DFT-LDA predicts that GeZrO3 [I4/m] (at 1.5 GPa) has a calculated energy band gap of 1.7 eV. DFT (PBE) predicts that Pb3Si5 [No. 38] has a density of electronic states g(E) within roughly 0.2 eV on either side of the Fermi level of 0.264 states/eV per atom. PET-OMat-S (machine-learned potential) predicts that marcasite-type ruthenium diantimonide has an average volume per atom of 22 Å³/atom. In experiments on RuSb2 (Pnnm), the volume is 21.05 Å³/atom (diffraction). DFT (PBEsol) gives Mg3SeTe2 [No. 164] an electron effective mass of 0.23 mₑ.